Calculations on chalcopyrite AgInS2 (I-42d) with r²SCANh yield a theoretical band gap of 1.47 eV. As measured, it has a band gap of 1.87 eV (300 K).
With LDA, we obtain for Re3B (Cmcm) an energy of formation of -0.22 eV/atom.
With rVV10, Reuss's bound, as under hydrostatic pressure, we obtain for orthorhombic CsPbBr3 (Pnma) (remark: it relaxed far from the starting structure) a bulk modulus of 15 GPa. When it is measured, the bulk modulus is 17.5 GPa (orthorhombic perovskite, 300 K, high-pressure synchrotron powder XRD).
With MS2, we obtain for LaCuOSe (lanthanum copper oxyselenide) (P4/nmm) an energy of formation of -2.07 eV/atom.
Calculations on YCu₂ (Imma) with BEEF-vdW yield a bulk modulus of 76 GPa.
Calculations on CsCl-type ruthenium aluminide with PBEsol yield a bulk modulus of 221 GPa. Experiment gives it a bulk modulus of 208 GPa (polycrystal, experimental column of Table 8).
Calculations on θ-iron carbide with rev-vdW-DF2 yield a net moment of 1.33 μB/atom. In experiments on Fe3C (Pnma), the saturation moment per atom is 1.2 μB (cementite, 291 K, average per Fe atom at 18 C).
With QSGW with the vertex, we obtain for rocksalt barium selenide (r2SCAN+rVV10 optimized structure) a theoretical least direct gap of 3.96 eV. As measured, BaSe (Fm-3m) has a smallest direct gap of 3.66 eV (NaCl type, single crystal, 2 K, direct gap at X point).
With vdW-DF3-opt2, we obtain for α-dysprosium an isotropic shear modulus of 25.7 GPa, an isotropic Young's modulus of 64.4 GPa, an isotropic Poisson's ratio of 0.251, an elastic constant C11 of 74.6 GPa, an elastic constant C12 of 22.6 GPa and an elastic constant C13 of 26.5 GPa. As measured, Dy (P63/mmc) has a shear modulus of 25.5 GPa (polycrystal, 298 K), a Young's modulus of 61 GPa, a Poisson's ratio of 0.24 (hcp), a C11 of 74.3 GPa (single crystal, 300 K), a C12 of 26.16 GPa (α, hcp, single crystal, 298 K, adiabatic) and a C13 of 21.8 GPa (hexagonal, single crystal, 298 K).
With BLYP, we obtain for YAG (Y3Al5O12) (Ia-3d) an electronic permittivity of 3.54. As measured, it has an electronic permittivity of 3.5 (garnet).
Calculations on D03 Fe₃Ga with optB86b-vdW yield a volume of 11.6 Å³/atom. When Fe3Ga (Pm-3m) is measured, the volume is 12.67 Å³/atom (diffraction).
With BLYP, we obtain for rocksalt europium selenide a bulk modulus of 38 GPa. In experiments on it, the bulk modulus is 52 GPa (298 K).